{"formula": "rhombohedral zinc tin nitride", "sg": "R3m, no. 160", "case": "(11-20) slab, thickness t = 5.1 Å", "xc": "DFT (LDA)", "CBM depth below vacuum [eV]": 5.19}
{"formula": "chalcopyrite copper gallium diselenide", "case": "(110) slab, thickness t = 6.0 Å", "xc": "DFT (LDA)", "CBM depth below vacuum [eV]": 4.83, "measured": "CuGaSe2 (I-42d): electron affinity = 4 eV"}
{"formula": "orthorhombic InGa2As3", "sg": "Cmc2_1, no. 36", "case": "(110) slab, thickness t = 12.0 Å", "xc": "DFT (PBE)", "CBM depth below vacuum [eV]": 3.96}
{"formula": "cubic scandium nitride", "case": "(001) slab, thickness t = 6.7 Å", "xc": "DFT (r2SCAN)", "CBM depth below vacuum [eV]": 3.08}
{"formula": "gamma-triphosphorus pentanitride", "case": "(100) slab, thickness t = 3.9 Å", "xc": "hybrid DFT (HSE06)", "CBM depth below vacuum [eV]": 4.69}
{"formula": "zinc telluride", "case": "(110) slab, thickness t = 6.6 Å", "xc": "WC", "CBM depth below vacuum [eV]": 3.55, "measured": "ZnTe (cubic, F-43m): electron affinity = 3.5 eV"}
{"formula": "InTaS2Se2", "sg": "Pm", "case": "sheet, 2 layers", "xc": "DFT (LDA)", "remark": "doubtful: the smearing may have much effect on the result", "CBM depth below vacuum [eV]": 5.73}
{"formula": "rhombohedral indium monoselenide", "sg": "R3m, no. 160", "case": "two-dimensional crystal, 2 ML", "xc": "PBEsol+D3(BJ)", "CBM depth below vacuum [eV]": 4.51, "measured": "InSe (layered, R3m): electron affinity = 4.45 eV (few layers)"}
{"formula": "monoclinic Sn2Ge2SSe3", "sg": "Pm, no. 6", "case": "two-dimensional crystal, 2 ML", "xc": "hybrid DFT (HSE06)", "remark": "doubtful: the step to a band edge, which was taken from another method's bands, may not hold here", "CBM depth below vacuum [eV]": 3.09}
{"formula": "TaNbO5", "sg": "P21/m", "case": "(010) surface, 7.7 Å film", "xc": "DFT (PBEsol)", "CBM depth below vacuum [eV]": 4.04}
{"formula": "trigonal ordered In0.5Ga0.5Se", "sg": "P-3m1, no. 164", "case": "two-dimensional crystal, 1-layer", "xc": "PBE0@PBE", "remark": "doubtful", "CBM depth below vacuum [eV]": 3.63}
{"formula": "tetragonal GaAl2NP2", "sg": "I-4m2, no. 119", "case": "(100) slab, thickness t = 7.3 Å", "xc": "DFT (PBE)", "CBM depth below vacuum [eV]": 4.13}
{"formula": "Sn2H", "case": "two-dimensional crystal", "xc": "PBE+D3(BJ)", "CBM depth below vacuum [eV]": 4.29}
{"formula": "trigonal Al5GaAs6", "sg": "P31m, no. 157", "case": "(10-10) slab, thickness t = 6.1 Å", "xc": "r²SCAN+D3(BJ)-ATM", "CBM depth below vacuum [eV]": 4.49}
{"formula": "alpha-V2O5", "sg": "Pmmn", "case": "sheet, 1 layer", "xc": "PBE+D3(BJ)", "CBM depth below vacuum [eV]": 6.66, "measured": "V2O5 (Pmmn): electron affinity = 6.46 eV"}
{"formula": "trigonal WSSe", "sg": "P-3m1, no. 164", "case": "two-dimensional crystal, 1-layer", "xc": "DFT (LDA)", "remark": "doubtful", "CBM depth below vacuum [eV]": 3.87}
{"formula": "orthorhombic HfZrTi2O8", "sg": "Imm2, no. 44", "case": "(100) slab, thickness t = 10.1 Å", "xc": "HSE03", "CBM depth below vacuum [eV]": 4.94}
{"formula": "rhombohedral ordered Cs0.5Na0.5Cl", "sg": "R-3m, no. 166", "case": "(11-20) slab, thickness t = 6.7 Å", "xc": "HSE06@PBE", "CBM depth below vacuum [eV]": 1.28}
{"formula": "orthorhombic Bi4O4Cl3Br", "sg": "Amm2, no. 38", "case": "two-dimensional crystal, 1-layer", "xc": "PBE+D3(BJ)", "CBM depth below vacuum [eV]": 4.71}
{"formula": "K2NiF4-type barium orthoplumbate", "case": "(001) slab, thickness t = 6.7 Å", "xc": "DFT (PBE)", "CBM depth below vacuum [eV]": 2.30}
{"formula": "ScIn2AlN4", "sg": "Cm", "case": "(010) surface, 6.8 Å film", "xc": "DFT (PBEsol)", "CBM depth below vacuum [eV]": 3.61}
{"formula": "tetragonal gallium phosphate", "sg": "I-4, no. 82", "case": "(100) slab, thickness t = 4.9 Å", "xc": "DFT (PBEsol)", "CBM depth below vacuum [eV]": 5.21}
{"formula": "rock-salt calcium selenide", "sg": "Fm-3m, no. 225", "case": "(001) slab, thickness t = 8.8 Å", "xc": "DFT (LDA)", "CBM depth below vacuum [eV]": 2.89, "measured": "CaSe (Fm-3m): electron affinity = 2.32 eV (temperature dependence of conductivity and thermionic emission)"}
{"formula": "trigonal platinum disulfide", "sg": "P-3m1, no. 164", "case": "two-dimensional crystal, 4 ML", "xc": "DFT (PBEsol)", "CBM depth below vacuum [eV]": 5.05}